gahnite (zinc aluminate), at the r2SCAN geometry by HSE06 → theoretical least direct gap 5.99 eV
perovskite barium zirconium sulfide (space group Pnma, #62), at the r2SCAN+rVV10 geometry by B3LYP → theoretical least direct gap 2.22 eV; vs lab value: band gap 1.73 eV (perovskite, direct, UV-Vis and photoluminescence)
SnGeS₃ (space group P2₁/c, #14) by PBE0 → theoretical least direct gap 3.24 eV; vs lab value: band gap 2.23 eV
K₃Nb₂AsSe₁₁ (space group Cc, #9), at the r2SCAN+rVV10 geometry by PBE0 → theoretical least direct gap 2.67 eV
rock-salt AgF (space group Fm-3m), on the r2SCAN structure by HSE06 with spin-orbit coupling → theoretical least direct gap 2.91 eV; vs lab value: smallest direct gap 4.63 eV (single crystal, direct transition at zone centre)
NbS₂Cl₂ (space group C2/m, #12), at the r2SCAN+rVV10 geometry by evGW0 → theoretical least direct gap 3.03 eV
europium(II) fluoride (EuF₂) (space group Fm-3m, #225) by PBE0 → theoretical least direct gap 3.40 eV
normal spinel zinc ferrite, at the r2SCAN+U geometry by G0W0@r²SCAN+U → theoretical least direct gap 3.14 eV; vs lab value: smallest direct gap 2.33 eV (spinel, ceramic, optical, partially inverted spinel, diffuse reflectance)
cesium silver bismuth bromide (Cs₂AgBiBr₆) (space group Fm-3m, #225), at the r2SCAN+rVV10 geometry by HISS → theoretical least direct gap 3.57 eV; vs lab value: Cs2AgBiBr6 (Fm-3m): smallest direct gap 2.5 eV (film, optical absorption)
CoP2 (space group P21/c) by revTPSS → theoretical least direct gap 0.47 eV; vs lab value: band gap 0.34 eV (powder, temperature dependence of resistivity)
half-Heusler lithium zinc nitride, at the r2SCAN geometry by GLLB-SC → theoretical least direct gap 1.47 eV; vs lab value: band gap 1.98 eV (photoacoustic spectroscopy)
BaGa₂Si₂O₈ (space group C2/c, #15) by PBE → theoretical least direct gap 4.04 eV
zinc-blende AlAs (space group F-43m) by BLYP → theoretical least direct gap 1.50 eV; vs lab value: smallest direct gap 3.02 eV (298 K, at zone centre)
α-molybdenum(VI) oxide, at the r2SCAN+rVV10 geometry by an optimally tuned hybrid with spin-orbit coupling → theoretical least direct gap 4.52 eV; vs lab value: MoO3 (orthorhombic alpha-MoO3, Pnma): smallest direct gap 3.2 eV (nanostructure, diffuse reflectance spectroscopy)
double perovskite barium magnesium tungstate (space group Fm-3m, #225), at the r2SCAN geometry by HSE06 → theoretical least direct gap 4.39 eV
tetragonal PbTiO3 (space group P4mm), on the r2SCAN structure by PBEsol-1/2 → theoretical least direct gap 4.09 eV
double perovskite tricalcium tungstate by r²SCAN0 → theoretical least direct gap 6.07 eV
KBOC (K₃B₆O₁₀Cl) (space group R3m, #160), at the r2SCAN geometry by G0W0@PBE → theoretical least direct gap 8.67 eV
KSbSe2 (space group P-1), on the r2SCAN+rVV10 structure by DD-RSH-CAM with spin-orbit coupling → theoretical least direct gap 2.41 eV
PbSiO3 (space group P2/c) by r²SCAN0 → theoretical least direct gap 5.20 eV
barite-type lead(II) sulfate by B3LYP → theoretical least direct gap 6.06 eV
tetragonal CsAuI₃ perovskite by HSEsol → theoretical least direct gap 1.08 eV; vs lab value: band gap 1.31 eV (mixed-valence double perovskite, direct)
GdVO4 (space group I41/amd) by B3LYP → theoretical least direct gap 4.82 eV
Na₂ZnSn₂S₆ (space group Fdd2, #43), at the r2SCAN+rVV10 geometry by G0W0@PBE → theoretical least direct gap 3.17 eV; vs lab value: band gap 2.71 eV (orthorhombic)
Gd(NO₃)(OH)₂ (space group P2₁, #4), at the r2SCAN+rVV10 geometry by mBJ → theoretical least direct gap 4.39 eV
pyrochlore lanthanum hafnate by HSEsol → theoretical least direct gap 5.86 eV
tetragonal lanthanum oxychloride (space group P4/nmm, #129), at the r2SCAN geometry by HISS → theoretical least direct gap 6.39 eV
BaHgS₂ (space group Pmc2₁, #26), at the r2SCAN+rVV10 geometry by PBEsol-1/2 → theoretical least direct gap 1.89 eV
bismuth orthosilicate (Bi₄Si₃O₁₂) (space group I-43d, #220) by HSE06, corrected for spin-orbit coupling → theoretical least direct gap 4.87 eV; vs lab value: optical gap 4.35 eV (single crystal, transmission cut-off wavelength)
Ba₅(BO₃)₃F (space group Pnma, #62) by revPBE → theoretical least direct gap 4.07 eV; vs lab value: optical gap 5.3 eV (orthorhombic, Sr5(BO3)3F type, single crystal, 300 K, optical absorption)
brucite Mg(OH)2 (space group P-3m1) by HSEsol → theoretical least direct gap 6.35 eV
indium fluoride (InF₃) (space group R-3c, #167), at the r2SCAN geometry by an optimally tuned hybrid with spin-orbit coupling → theoretical least direct gap 9.30 eV; vs lab value: band gap 8.2 eV